First-principles data

| compound | symmetry | case | theory | remark | volume [Å3/atom] | experiment |
|---|---|---|---|---|---|---|
| ordered AcLuTe1.5S1.5 | Cm, #8 | - | DFT-HSE06 | - | 30 | - |
| CsLi2Br3 | P-4m2 | - | HISS+SOC | - | 30 | - |
| ordered Mg0.8Zn0.2O | Immm, #71 | (010) in-plane biaxial strain of -3% | rigid-ion Morse (force field) | - | 9 | - |
| Rb6OTe2 | P-3m1 | - | r²SCAN+D3(BJ)-ATM | - | 36 | - |
| SnZnCa2 | P4/mmm, #123 | - | OFR2 | - | 26 | - |
| Rb2SeF4Br2 | I4/mmm, #139 | - | DFT-PBEsol | - | 26 | - |
| AgHTe | P21/m, #11 | - | r²SCAN50+SOC | doubtful: it relaxed to a cell whose proportions differ from the given one's by over 8% | 24 | - |
| Co2RhNb | P4/mmm, #123 | - | DFT-r2SCAN | - | 13 | - |
| Rh3CoO8 | R-3m, #166 | - | r²SCAN+D3(BJ) | - | 11 | - |
| Au5V | P2/m, #10 | (001) in-plane biaxial strain of +0.75% | DFT-PBEsol | - | 17 | - |
| SrPdSi3 | I4mm | - | mBEEF | - | 18 | - |
| GaKH2 | Cmcm, #63 | - | rSCAN | - | 18 | - |
| C2H6Zn | P21/c, #14 | at a pressure of 2 GPa | r²SCAN+D3(BJ) | - | 8 | - |
| YSi2 | P6/mmm | +1.2% uniaxial strain along [1-100] | DFT (LDA) | - | 18 | unstrained YSi2 (P6/mmm): volume 17.71 Å³/atom (diffraction) |
| RhCdTlI6 | P312, #149 | - | DFT-HSE06 | - | 40 | - |
| cubic indium nitride | - | - | N12 | - | 15 | InN (P63mc): volume 15.39 Å³/atom (diffraction) |